Calculated properties

crystal  symmetry  system  experimental value  method  result
UCo4Sn  F-43m  -  -  DFT (r2SCAN)  D(E) averaged from about 0.2 eV below to about 0.2 eV above E$_F$ 1.081 states/eV per atom
Co$_5$USi$_3$  P4/mmm  +2.25% biaxial strain in the (001) plane  -  HISS  D(E) averaged from about 0.2 eV below to about 0.2 eV above E$_F$ 0.306 states/eV per atom; DOS spin polarization near E$_F$ -12.84 %; highest spin magnetic moment among all atomic sites 2.150 Bohr magnetons
Nb$_2$Zr$_2$CN  P3m1  on the lattice of Ta2Nb2CN  -  DFT (r2SCAN)  D(E) averaged from about 0.2 eV below to about 0.2 eV above E$_F$ 0.513 states/eV per atom
L12-ordered Pt$_3$Co  -  -  ordered moment 1.64 μB (L1_2 ordered, for Co, bulk, chemically ordered, polarized neutron scattering)  LDA (VWN)  D(E) averaged from about 0.2 eV below to about 0.2 eV above E$_F$ 1.383 states/eV per atom; Fermi velocity averaged over the Fermi surface 3.376 10⁵ m/s; DOS spin polarization near E$_F$ -39.66 %; highest spin magnetic moment among all atomic sites 1.867 Bohr magnetons
B20 CrGe  P213  spins parallel  -  hybrid DFT (HSE06)  D(E) averaged from about 0.2 eV below to about 0.2 eV above E$_F$ 0.286 states/eV per atom; DOS spin polarization near E$_F$ -98.03 %; highest spin magnetic moment among all atomic sites 2.039 Bohr magnetons
AsAl3N3Sb  Cm  -  -  DFT (r2SCAN)  D(E) averaged from about 0.2 eV below to about 0.2 eV above E$_F$ 0.050 states/eV per atom
MnGe  P2$_1$3  spins parallel  MnGe (B20, P213): ordered moment 1.81 μB (for Mn, neutron powder diffraction)  DFT (PBEsol)  D(E) averaged from about 0.2 eV below to about 0.2 eV above E$_F$ 0.652 states/eV per atom; DOS spin polarization near E$_F$ 11.01 %; highest spin magnetic moment among all atomic sites 2.001 Bohr magnetons
BaInP  P63/mmc  -  -  optPBE-vdW  D(E) averaged from about 0.2 eV below to about 0.2 eV above E$_F$ 0.552 states/eV per atom
NiAuPd3Al  P-6m2  -  -  AM05  D(E) averaged from about 0.2 eV below to about 0.2 eV above E$_F$ 0.498 states/eV per atom
ordered AlSe$_{0.2}$S$_{0.8}$  Immm  -  -  hybrid DFT (HSE06)  D(E) averaged from about 0.2 eV below to about 0.2 eV above E$_F$ 0.358 states/eV per atom
Cu$_4$MgP$_2$  R$\bar{3}$m  +2% uniaxial strain along [11-20]  -  hybrid DFT (HSE06)  D(E) averaged from about 0.2 eV below to about 0.2 eV above E$_F$ 0.084 states/eV per atom
Al$_2$Pd$_4$Mg$_3$  P$\bar{3}$m1  -  -  r2SCAN-L  D(E) averaged from about 0.2 eV below to about 0.2 eV above E$_F$ 0.360 states/eV per atom
Al$_2$La$_6$O  Fm$\bar{3}$m  -  -  TM  D(E) averaged from about 0.2 eV below to about 0.2 eV above E$_F$ 0.952 states/eV per atom
Al$_2$InLuO$_6$  P4/mmm  -  -  TM  D(E) averaged from about 0.2 eV below to about 0.2 eV above E$_F$ 0.093 states/eV per atom
TaHfSe$_4$  C2/m  -  -  r2SCAN+rVV10  D(E) averaged from about 0.2 eV below to about 0.2 eV above E$_F$ 0.347 states/eV per atom
Cu$_7$Rh  P$\bar{6}$m2  at 10 GPa  -  WC  D(E) averaged from about 0.2 eV below to about 0.2 eV above E$_F$ 0.375 states/eV per atom
TaNbSi3C5  P3m1  -  -  DFT (PBEsol)  D(E) averaged from about 0.2 eV below to about 0.2 eV above E$_F$ 0.346 states/eV per atom
ordered Hf$_{1.5}$Ti$_{0.5}$Pt$_3$  Amm2  +1% biaxial strain in the (001) plane  -  WC  D(E) averaged from about 0.2 eV below to about 0.2 eV above E$_F$ 0.507 states/eV per atom
Cu$_4$Au$_3$Si  P4/mmm  at 9 GPa  -  vdW-DF-cx  D(E) averaged from about 0.2 eV below to about 0.2 eV above E$_F$ 0.286 states/eV per atom
Ni$_6$PdW  P4/mmm  -  -  r2SCAN-L  D(E) averaged from about 0.2 eV below to about 0.2 eV above E$_F$ 0.808 states/eV per atom
InCoSc$_3$  P6$_3$/mmc  -2.4% uniaxial strain along [1-100]  -  hybrid DFT (HSE06)  D(E) averaged from about 0.2 eV below to about 0.2 eV above E$_F$ 0.630 states/eV per atom
Mo$_2$Lu$_2$C$_3$  C2/m  +0.75% biaxial strain in the (001) plane  -  DFT (r2SCAN)  D(E) averaged from about 0.2 eV below to about 0.2 eV above E$_F$ 0.303 states/eV per atom; E$_{strained}$ − E$_{unstrained}$ 1.589 meV/atom; mean in-plane normal stress in the tension-positive convention 2.675 GPa
OsCr$_2$  Fd$\bar{3}$m  -  -  DFT-LDA  D(E) averaged from about 0.2 eV below to about 0.2 eV above E$_F$ 0.758 states/eV per atom
LaCaSeS  P4mm  -  -  DFT (PBEsol)  D(E) averaged from about 0.2 eV below to about 0.2 eV above E$_F$ 0.321 states/eV per atom; isotropic shear modulus μ (Hill approximation) 39.02 GPa; Hill-averaged Young's modulus 98.69 GPa; elastic constant C$_{11}$ 118.3 GPa; elastic constant C$_{12}$ 72.44 GPa; elastic constant C$_{13}$ 19.97 GPa
Ni$_3$O$_4$  Cmmm  -  -  DFT (PBEsol)  D(E) averaged from about 0.2 eV below to about 0.2 eV above E$_F$ 0.716 states/eV per atom
ZnTa$_8$  I4/mmm  -  -  DFT (r2SCAN)  D(E) averaged from about 0.2 eV below to about 0.2 eV above E$_F$ 0.873 states/eV per atom
ordered Ge$_{0.5}$Si$_{3.5}$C  R3m  -  -  DFT (PBEsol)  D(E) averaged from about 0.2 eV below to about 0.2 eV above E$_F$ 0.110 states/eV per atom
VClBr$_3$  Pmn2$_1$  -  -  mBEEF  D(E) averaged from about 0.2 eV below to about 0.2 eV above E$_F$ 0.930 states/eV per atom; DOS spin polarization near E$_F$ 100 %; highest spin magnetic moment among all atomic sites 1.255 Bohr magnetons
InSmTe$_2$  R$\bar{3}$m  -  -  PBEsol+SOC  D(E) averaged from about 0.2 eV below to about 0.2 eV above E$_F$ 2.652 states/eV per atom; highest spin magnetic moment among all atomic sites 5.354 Bohr magnetons; magnitude of the largest atomic orbital magnetic moment 2.000 Bohr magnetons
ZnGeP2  R3m  -  -  rSCAN  D(E) averaged from about 0.2 eV below to about 0.2 eV above E$_F$ 0.083 states/eV per atom
PtCo$_4$Fe  F$\bar{4}$3m  on the lattice of NbCo4Pt  -  DFT-LDA  D(E) averaged from about 0.2 eV below to about 0.2 eV above E$_F$ 1.415 states/eV per atom; DOS spin polarization near E$_F$ -78.78 %; highest spin magnetic moment among all atomic sites 2.777 Bohr magnetons
NiGdO$_2$  P4/mmm  -  -  hybrid DFT (HSE06)  D(E) averaged from about 0.2 eV below to about 0.2 eV above E$_F$ 0.079 states/eV per atom; DOS spin polarization near E$_F$ 79.30 %; highest spin magnetic moment among all atomic sites 6.977 Bohr magnetons